Ca4SiN4 (P21/c): theory against experiment

Volume. Calculations give 14.85 Å³/atom with r2SCAN. Experiment gives 15.05 Å³/atom (293 K, diffraction).